First-principles data

cubic potassium niobate, biaxially strained by +1% in the (001) plane
functional: MACE-MPA-0 (machine-learned potential)
V/N: 13.6 Å^3/atom
expt.: unstrained KNbO3 (P4mm): volume 12.98 Å³/atom (diffraction)